Simulation summary

[optB86b-vdW] triclinic Ni5S (P-1), lattice fixed to that of Pd5S (remark: doubtful: the cells may differ in a second way, such as a distortion that only some of them made, so their differences needn't come from the stated change): near-Fermi-level density of states (DOS, window half-width ≈ 0.2 eV) = 1.709 states/eV per atom, spin polarization ratio near the Fermi energy = -37.13 %, highest spin magnetic moment among all atomic sites = 0.389 μ_B
[optB88-vdW] GaBN2 (P-4m2): aggregate shear-wave velocity VS = 5.743 km/s, elastic Debye temperature θD = 919.7 K
[SG4] hexagonal KVSe2 (P6_3/mmc): mh* (harmonic average over directions) = 0.930 m₀, modulus of rigidity (Hill average) = 40.82 GPa, E_Hill = 100.2 GPa, single-crystal elastic constant C11 = 112.8 GPa, single-crystal elastic constant C12 = 38.54 GPa
[DFT-PBEsol] hexagonal UPtSn (P-62m), uniaxial strain ε = +1.5% along [1-100]: cell volume per atom = 21.3 A^3/atom; vs observed: unstrained UPtSn (F-43m): volume = 24.14 Å³/atom (diffraction)